## monoclinic manganese phosphorus trisulfide (MnPS₃) (C2/m), nanosheet, number of layers: 2
rev-vdW-DF2 results
remark: not the ground state
electron work function: 5.42 eV
measured: MnPS3 (layered MPS3 structure, C2/m): work function = 5.45 eV (few layers, 13 layers, (001) face, ARPES secondary electron cutoff)

## trigonal Sc₂GaN₃ (P3̄m1), (101̄0) surface, 10.8 Å thick film
rev-vdW-DF2 results
remark: doubtful: it includes the strain energy of another functional's geometry
surface formation energy: 3.00 J m⁻²

## In2GaP2Sb (P3m1), (11-20) surface, 8.5 Å film
DFT-r2SCAN results
remark: doubtful: it includes the strain energy of another functional's geometry
surface formation energy: 0.44 J m⁻²

## hexagonal Hf₅GaSn₃ (P6₃/mcm), Sc_Hf (8-fold site), 1 out of 20
MACE-MPA-0 (machine-learned potential) results
ΔE_sub: -0.28 eV

## Cd5S4Se (Imm2), (100) surface, 8.3 Å film
DFT-r2SCAN results
ionization potential (IP): 6.19 eV

## trigonal ZrTa₂C₃ (P3̄m1), (101̄0) surface, 11.0 Å thick film
optB88-vdW results
remark: doubtful: it includes the strain energy of another functional's geometry
surface formation energy: 3.90 J m⁻²

## ZrO2 (P42/nmc), (100) surface, 3.6 Å film
DFT-PBE results
remark: doubtful: it includes the strain energy of another functional's geometry
surface formation energy: 0.76 J m⁻²
measured: ZrO2 (tetragonal, P42/nmc): mean surface energy = 0.9 J/m² (nanostructure, surface enthalpy, nanocrystalline samples, area from XRD crystallite size, oxide melt solution calorimetry)

## CaF2 (Fm-3m), (111) surface, 12.5 Å film
DFT-PBEsol results
surface formation energy: 0.41 J m⁻²
measured: surface energy = 0.45 J/m² (fluorite, single crystal, (111) face, cleavage)